According to DFT-PBE, K3P (#194) has a calculated direct gap Eg,dir of 0.395 eV.
According to RPBE, marcasite-type RuAs2 (Pnnm) has a calculated direct gap Eg,dir of 0.717 eV.
According to HSE06@PBE, Zr2SrBaO6 (#25) (+2.4% strain applied along the [001] axis) has a calculated direct gap Eg,dir of 5.650 eV.
In experiments on SiO2 (P42/mnm), the optical gap is 8.75 eV (single crystal, 290 K, optical absorption threshold). At the HSE06@PBE level, stishovite (SiO2) (#136) shows a calculated direct gap Eg,dir of 7.172 eV.
According to GW (G₀W₀@PBE), YAlN2 (R-3m) has a calculated direct gap Eg,dir of 3.004 eV.
At the rev-vdW-DF2 level, Cd3SnBr8 (#187) shows a calculated direct gap Eg,dir of 1.811 eV.
At the DFT (LDA) level, ZnMgTe2 (#156) (under biaxial strain of +1.2% in the (0001) plane) shows a calculated direct gap Eg,dir of 1.433 eV.
According to DFT (LDA), YNaAsBr (#160) has a calculated direct gap Eg,dir of 2.025 eV.
Experimentally, MgSiAs2 (I-42d) has an optical gap of 1.83 eV (at an unstated temperature). At the HSE06@PBE level, chalcopyrite MgSiAs2 (#122) shows a calculated direct gap Eg,dir of 1.753 eV.
According to LDA (VWN), Na2KCl3 (#71) (+3% strain applied along the [100] axis) has a calculated direct gap Eg,dir of 4.582 eV.
At the DFT (LDA) level, ZnMgF4 (#113) shows a calculated direct gap Eg,dir of 4.757 eV.
At the HSE06@PBE level, LiOH (P4/nmm) (+1% biaxial strain in the (001) plane) shows a calculated direct gap Eg,dir of 6.176 eV.
According to DFT-r2SCAN, phenacite-type Ge3N4 has a calculated direct gap Eg,dir of 2.607 eV.
At the DFT-PBE level, PbCaTi2O6 (P4/mmm) shows a calculated direct gap Eg,dir of 2.094 eV.
At the DFT (LDA) level, HfTiO4 (#51) shows a calculated direct gap Eg,dir of 3.689 eV.
According to PBEsol+D3, Mg3H4O5 (P-3m1) has a calculated direct gap Eg,dir of 4.163 eV.